Within vdW-DF, a (11-20) slab of MoSiC$_2$ (P3m1) (6.2 Å film) is found to have a mean density of states in a window of roughly ±0.2 eV centred on E$_F$ of 0.364 states/eV per atom.
Within PBE+D3(BJ), a two-dimensional structure of MoWS$_3$Te (Pmn2$_1$) (1 layer) is found to have an average nearest-neighbor distance ⟨d$_{NN}$⟩ of 2.451 Å, a distance between the outermost atomic planes of 3.516 Å, a lattice constant a of 3.247 Å and a unit cell dimension b of 5.572 Å.
A (11-20) slab of InZnScO$_4$ (R3m) (5.2 Å film) was studied in DFT (PBE), where its specific surface energy equals 1.0 J m⁻².
Al$_2$GaP$_2$N (Imm2) was studied in DFT (PBEsol), where its volume per atom equals 17 Å³/atom.
Within MACE-MPA-0 (machine-learned potential), Sn$_3$Cd$_3$Ni$_2$PtAg (Pm) is found to have a formation energy from the elements of -0.1 eV atom⁻¹.
ZnSnN2 (Pca21) was studied in DFT (PBE), where its volume per atom equals 14 Å³/atom.
Measurements on FeNi3 (Pm-3m) find an ordered moment of 3 μB (for Fe, ordered alloy, approximate value, neutron scattering). FeNi$_3$ (Pmmn) was studied in DFT (PBE), where its mean density of states in a window of roughly ±0.2 eV centred on E$_F$ equals 0.901 states/eV per atom, its spin polarisation near the Fermi level equals -63.15 % and its maximum local spin moment equals 2.809 μ_B.
Experiment gives Te (P3121) a work function of 4.95 eV. A (0001) slab of trigonal Te (P3$_1$21) (7.9 Å film) was studied in DFT (PBE), where its work function Φ equals 4.6 eV.
A two-dimensional structure of Sb$_6$SSe$_2$Te$_6$ (Cm) (1 layer) was studied in HSE06@PBE, where its calculated energy gap equals 1.2 eV.
The (001) surface of CoNiSi2 (P21) (4.4 Å film) was studied in DFT (PBEsol), where its average nearest-neighbor distance ⟨d$_{NN}$⟩ equals 2.265 Å, its slab thickness between the outermost nuclei equals 2.804 Å and its shortest interatomic distance equals 2.245 Å.
Within DFT (LDA), a two-dimensional structure of Bi$_2$Te$_2$S (R-3m) (1 layer) is found to have an ionisation energy of 5.6 eV.
Within DFT (r2SCAN), a (010) slab of PtIrSi$_2$ (P2$_1$/m) (8.9 Å film) (remark: doubtful: it includes the strain energy of another functional's geometry) is found to have a specific surface energy of 2.1 J m⁻².
Experimentally, SnO2 (P42/mnm) has a volume of 11.97 Å³/atom (diffraction). tetragonal rutile SnO$_2$ was studied in rigid-ion Morse (force field), where its volume per atom equals 12 Å³/atom.
A two-dimensional structure of SnGeSe$_2$ (Pmc2$_1$) (1 layer) was studied in DFT (LDA) (remark: doubtful: it includes the strain energy of another functional's geometry), where its formation energy from the elements equals -0.2 eV atom⁻¹.
An Ir dopant on a Ru site (next to 8 Ru and 4 Ta) in Ru$_6$NbTa (P4/mmm) (1 in 24) was studied in r2SCAN+rVV10 (remark: doubtful: it includes the strain energy of another functional's geometry), where its ΔE$_{sub}$ equals -0.9 eV.
The (100) surface of In5P4As (I-4m2) (8.5 Å film) was studied in DFT (r2SCAN), where its ionisation energy equals 5.4 eV.
A neutral Mo monovacancy (site 1 of 2) in MoWN$_2$ (P3m1) (32-atom cell) was studied in DFT (PBEsol), where its mean outward NN displacement Δr around the defect equals 0.020 Å and its greatest distance moved by any host atom equals 0.173 Å.
Within DFT (PBEsol), AlInCs$_2$BrCl$_5$ (I4mm) is found to have a formation energy from the elements of -1.6 eV atom⁻¹.
A Ga dopant on a Hf site in GeHfO$_4$ (F-43m) (1 in 4) was studied in r2SCAN+D3(BJ), where its M$_{tot}$ per cell equals 1 μ_B and its maximum local spin moment equals 0.191 μ_B.
A neutral Te-on-Mg antisite in PbMgSeTe (R3m) (28-atom cell, from the pure elements) was studied in DFT (PBEsol), where its ΔE$_f$ equals 3.0 eV.
The (100) surface of HfTiO4 (I-4m2) (7.8 Å film) was studied in PBE+U, where its EA equals 3.5 eV.
Within DFT (LDA), Ga$_8$Se$_7$S (Cm) (remark: doubtful: it includes the strain energy of another functional's geometry) is found to have a formation energy from the elements of -0.6 eV atom⁻¹.
Within DFT (LDA), a (100) slab of SnSiO$_4$ (P-42$_1$m) (8.9 Å film) is found to have a calculated energy gap of 1.8 eV.
Within DFT (LDA), a neutral Cu vacancy in CuAl5 (P-3m1) (48-atom cell) is found to have a mean density of states in a window of roughly ±0.4 eV centred on E$_F$ of 0.375 states/eV per atom.